Simulation summary

Formula; Symmetry; Case; Method; Remark; Result; expt.
BaTeF6; Fm-3m; -; WC; -; volume per atom 25.4 A^3/atom; BaTeF6 (Fdd2): volume 16.11 Å³/atom (diffraction)
tetragonal Sr₂AlO₃H; I4mm, No. 107; -3% equibiaxial strain in (110); r2SCAN; -; "lowest zone-centre optic mode frequency (negative when imaginary) 132.5 1/cm; mean electronic dielectric constant ε∞ 3.579; zero-frequency electronic refractive index (directional average) 1.892"; -
GaBNAs; P-6m2; at 0.5 GPa; HSE06+D3; doubtful: two programs disagree under rev-vdW-DF2; c-axis lattice parameter 7.037 Å; -
monoclinic Ba₂CN₂Br₂; C2/m, No. 12; -1% equibiaxial strain in (001); r2SCAN; -; calculated electronic band gap 4.35 eV; -
monoclinic B₅N₂Sb₂As; Cm, No. 8; -; r2SCAN; -; "density of states within about 0.4 eV of the Fermi energy 0.062 states/eV per atom; maximum zone-centre phonon frequency ω_max of the modelled cell 893.7 1/cm"; -
TaAgCo2; P4/mmm; on the lattice of TaAgAl2; r2SCAN; -; "nearest-neighbor distance averaged over all atoms 2.644 Å; mean Co-site bond distance (CN = 12) 2.860 Å"; -
cubic VRuRhZn; F4̄3m, No. 216; -; MACE-MPA-0 (machine-learned potential); without LO-TO splitting; maximum zone-center phonon frequency (no LO-TO splitting) 226 1/cm; -
rhombohedral ZnMn₃Te₄; R3m, No. 160; -; optPBE-vdW; not the ground state; volume per atom 31.8 A^3/atom; -
monoclinic ordered BaSn₀.₅Ge₀.₅; C2, No. 5; -; LDA; -; density of states within about 0.4 eV of the Fermi energy 0.473 states/eV per atom; -
tetragonal HfNb₂N; P4/nmm, No. 129; ε_biax = +3% in the (001) plane, all other strains zero; HSE06; -; lowest zone-centre optic mode frequency (negative when imaginary) 73.61 1/cm; -
tetragonal InTaO₄; I4₁/a, No. 88; keeping the BiTaO₄ lattice; HISS; -; lowest zone-centre optic mode frequency (negative when imaginary) -68.58 1/cm; -
orthorhombic Sc₂InGaN₄; Cmmm, No. 65; +2.4% equibiaxial strain in (100); HSE06; -; calculated electronic band gap 1.09 eV; -
orthorhombic TaAu; Pmma, No. 51; -; r2SCAN+SOC; -; ΔEf -0.05 eV per atom; -
rhombohedral GeSi₈C; R3m, No. 160; ε_biax = +1.5% in the (101̄0) plane, all other strains zero; PET-OMat-S (machine-learned potential); -; lowest zone-centre optic mode frequency (negative when imaginary) 70.74 1/cm; -
tetragonal HfCuSiP; P4/nmm, No. 129; -; r2SCAN; -; resistivity ρ at 300 K 14.5 μΩ·cm; -
V4GaSiC2; P-6m2; -; PBEsol; without LO-TO splitting; maximum zone-center phonon frequency (no LO-TO splitting) 711 1/cm; -
cubic Pb₃As₄; P4̄3m, No. 215; -; PBEsol; -; bulk modulus B 28 GPa; -
cubic Cs₃TeF; Pm3̄m, No. 221; -; HSE06; -; calculated electronic band gap 2.95 eV; -
rhombohedral TaSe₂; R3̄m, No. 166; -; r2SCAN+D3(BJ); -; volume per atom 22.5 A^3/atom; TaSe2 (P63/mmc): volume 21.75 Å³/atom (diffraction)
MgMn2Zn4O7; R3m; -; MACE-MPA-0 (machine-learned potential); "not the ground state; without LO-TO splitting"; maximum zone-center phonon frequency (no LO-TO splitting) 517 1/cm; -
trigonal MnS₂; P3̄m1, No. 164; -; PBEsol+SOC; -; calculated electronic band gap 0.00 eV; MnS2 (Pa-3): band gap 2.0 eV (approximate value quoted from Zhou et al.)
Nb10CoIr; C2/m; -; HSE06; -; "density of states within about 0.4 eV of the Fermi energy 0.672 states/eV per atom; maximum zone-centre phonon frequency ω_max of the modelled cell 256.7 1/cm"; -
Zr3SeTe5; P3m1; +1.6% biaxial strain in the (0001) plane; r2SCAN+D3(BJ); -; strain perpendicular to the (0001) plane -0.798 %; -
Ta4GaGe; I422; -; HSEsol+SOC; -; volume per atom 16.4 A^3/atom; -
Ga5P3As2; Cm; at 2 GPa; r2SCAN; -; calculated electronic band gap 1.64 eV; GaAs0.4P0.6 (alloy, F-43m) at ambient pressure: band gap 2.1 eV (300 K)
monoclinic Zr₄CO₃; P2/m, No. 10; -; MACE-MPA-0 (machine-learned potential); doubtful: it relaxed to a cell whose proportions differ from the given one's by over 8%; bulk modulus B 204 GPa; -
tetragonal V₂MoZn; P4/nmm, No. 129; -; r2SCAN; -; net magnetic moment μ 0.26 μ_B/atom; -
ZrTiVS6; Cm; on the lattice of ZrTiSnS6; PBEsol+DMFT; -; calculated electronic band gap 0.00 eV; -
tetragonal Cu₃P₂; P4̄m2, No. 115; -; HSEsol; -; calculated electronic band gap 0.00 eV; -
cubic spinel ZnGa₂O₄; -; -; revPBE0; -; calculated electronic band gap 5.12 eV; -
trigonal LiGaTe₂; P3m1, No. 156; -; r2SCAN; -; "mass density 5.094 g/cc; nearest-neighbor distance averaged over all atoms 2.778 Å; unit-cell edge length a 4.090 Å; c-axis lattice parameter 7.466 Å; mean Ga-site bond distance (CN = 6) 2.851 Å"; -
trigonal Ta₂TiCo₉; P3̄m1, No. 164; -; HSE06; -; density of states within about 0.4 eV of the Fermi energy 0.262 states/eV per atom; -